Q: What does MS-B86bl give for Ti3GaC (Pm-3m)?
A: The density of states within about 0.2 eV of the Fermi level is 0.598 states/eV per atom.

Task: estimate the DFT-HSE06 result for Rb3ReO4 (Imm2, #44) (uniaxial [001] strain of -1.2%).
Answer: theoretical smallest direct gap 3.213 eV and median energy of the optical transitions 8.846 eV

Task: estimate the DFT-r2SCAN result for V2CoGa (Ama2, #40).
Answer: formation energy -0.20 eV per atom

Task: estimate the r2SCAN+D3(BJ) result for γ-GaSe (R3m, #160) (uniaxial [1-100] strain of +0.8%).
Answer: theoretical band gap 1.36 eV
Experimentally, unstrained GaSe (R3m) has a band gap of 2.0 eV.